First-principles data

- ReRhCoSi in No. 216: MACE-MPA-0 (machine-learned potential) (remark: without LO-TO splitting) maximum zone-center phonon frequency (no LO-TO splitting) 188 cm⁻¹
- Y3Mg2Al in No. 123: GGA-PBEsol (remark: without LO-TO splitting) maximum zone-center phonon frequency (no LO-TO splitting) 234 cm⁻¹
- CdBiO2I in I4mm: r²SCAN (remark: without LO-TO splitting) maximum zone-center phonon frequency (no LO-TO splitting) 449 cm⁻¹
- AgAlS2 in R-3m: r²SCAN (remark: without LO-TO splitting) maximum zone-center phonon frequency (no LO-TO splitting) 463 cm⁻¹
- zinc orthotitanate (Zn2TiO4) in No. 74: HISS (remark: without LO-TO splitting) maximum zone-center phonon frequency (no LO-TO splitting) 730 cm⁻¹; vs experimental value: Zn2TiO4 (alloy, Fd-3m): highest zone-centre phonon = 721 cm⁻¹ (295 K, polarized Raman)
- HfTaNi4Si4 in Cmmm, at 10 GPa: r²SCAN (remark: without LO-TO splitting) maximum zone-center phonon frequency (no LO-TO splitting) 587 cm⁻¹
- NbNi2Si2 in No. 139: HSE (remark: without LO-TO splitting) maximum zone-center phonon frequency (no LO-TO splitting) 550 cm⁻¹
- NaLiO2 in P63/mmc: LDA (remark: without LO-TO splitting) maximum zone-center phonon frequency (no LO-TO splitting) 908 cm⁻¹
- NaCaP in No. 189: PET-OMAD-S (machine-learned potential) (remark: without LO-TO splitting) maximum zone-center phonon frequency (no LO-TO splitting) 290 cm⁻¹
- PbZnS2 in No. 31, under 1 GPa: GGA-PBEsol (remark: without LO-TO splitting) maximum zone-center phonon frequency (no LO-TO splitting) 350 cm⁻¹
- ordered HgS0.25Se0.25Te0.5 in No. 156, cell parameters taken from Cd4SSeTe2: GGA-PBEsol (remark: without LO-TO splitting) maximum zone-center phonon frequency (no LO-TO splitting) 248 cm⁻¹
- Pb3Mg3Se5Te in No. 156: MACE-MPA-0 (machine-learned potential) (remark: without LO-TO splitting) maximum zone-center phonon frequency (no LO-TO splitting) 267 cm⁻¹
- Y3PdCd2 in No. 123: GGA-PBEsol (remark: without LO-TO splitting) maximum zone-center phonon frequency (no LO-TO splitting) 167 cm⁻¹
- RbCaSbCl6 in No. 149: LDA (remark: doubtful: it relaxed to a cell whose proportions differ from the given one's by over 8%; without LO-TO splitting) maximum zone-center phonon frequency (no LO-TO splitting) 272 cm⁻¹
- PtPdTl in No. 12: GGA-PBEsol (remark: without LO-TO splitting) maximum zone-center phonon frequency (no LO-TO splitting) 171 cm⁻¹
- zinc-blende GaAs in F-43m, +3.6% uniaxial strain along [111]: r²SCAN (remark: without LO-TO splitting) maximum zone-center phonon frequency (no LO-TO splitting) 262 cm⁻¹; vs experimental value: unstrained GaAs (F-43m): highest zone-centre phonon = 269 cm⁻¹ (far-infrared ellipsometry)
- NaBrF2 in No. 194, uniaxial [0001] strain of -0.5%: GGA-PBEsol (remark: without LO-TO splitting) maximum zone-center phonon frequency (no LO-TO splitting) 522 cm⁻¹
- CaF2-type nickel disilicide: r²SCAN (remark: without LO-TO splitting) maximum zone-center phonon frequency (no LO-TO splitting) 334 cm⁻¹
- ordered Si0.1Ge0.9 in No. 119, uniaxial [110] strain of +1.6%: PET-OMAD-S (machine-learned potential) (remark: without LO-TO splitting) maximum zone-center phonon frequency (no LO-TO splitting) 376 cm⁻¹
- KCaScF6 in P-6: GGA-PBEsol (remark: without LO-TO splitting) maximum zone-center phonon frequency (no LO-TO splitting) 432 cm⁻¹
- Cs2PbClBr5 in No. 107: AM05 (remark: without LO-TO splitting) maximum zone-center phonon frequency (no LO-TO splitting) 235 cm⁻¹
- Y2SbSe in R-3m, on the lattice of Sc2SbSe: r²SCAN (remark: without LO-TO splitting) maximum zone-center phonon frequency (no LO-TO splitting) 248 cm⁻¹
- titanium mononitride (TiN), (111)-plane biaxial strain: +2%, cell clamped out of plane: HSE (remark: without LO-TO splitting) maximum zone-center phonon frequency (no LO-TO splitting) 510 cm⁻¹
- ordered AlP0.5As0.25Sb0.25 in No. 25: PET-MAD-S 1.6 (machine-learned potential) (remark: without LO-TO splitting) maximum zone-center phonon frequency (no LO-TO splitting) 400 cm⁻¹